First-principles data

Compound, Space group, System, Functional, Remark, Result, expt.
Hg2Cd2SeSTe2, Pmm2, -, DFT-LDA, -, first-shell Hg bond distance (max.) 2.772 angstrom, -
rhombohedral Li2TaNbO6, "R-3, #148", under biaxial strain of +1% in the (0001) plane, GGA-PBEsol, -, electron effective mass 0.60 m_e, -
orthorhombic NbRuRhCo, "Pmmm, #47", under biaxial strain of +4.5% in the (001) plane, DFT-LDA, -, calculated energy gap 0.00 eV, -
BaSrRu2O6, P4/mmm, -, r²SCAN, -, mass density 6.886 g/cc; nearest-neighbor distance averaged over all atoms 2.145 angstrom; lattice parameter along the a axis 3.981 angstrom; c-axis lattice parameter 7.960 angstrom; average of the 6 shortest interatomic distances from the Ru site 1.991 angstrom, -
InGa2Al3N6, Cm, "+2.4% biaxial strain in the (010) plane, other dimensions held", HSE06@PBE, -, calculated energy gap 2.73 eV, -
tetragonal Fe2Mn, "I4/mmm, #139", -, GGA-PBE, doubtful, density of states within about 0.2 eV of the Fermi energy 1.080 states/eV per atom; ⟨vF⟩ 3.275 10⁵ m/s; spin polarization ratio near the Fermi energy -8.37 %; maximum atom-resolved spin moment 1.561 Bohr magnetons, -
rhombohedral HgSnS2, "R3m, #160", -, rev-vdW-DF2, -, formation energy per atom -0.22 eV/atom, -
CaAl2Si2-type BaCd2As2, "P-3m1, #164", -, GGA-PBE, -, mass density 6.038 g/cc; nearest-neighbor distance averaged over all atoms 2.886 angstrom; lattice parameter along the a axis 4.582 angstrom; c-axis lattice parameter 7.744 angstrom; average of the 4 shortest interatomic distances from the As site 2.794 angstrom, "a = 4.513, c = 7.674 Å"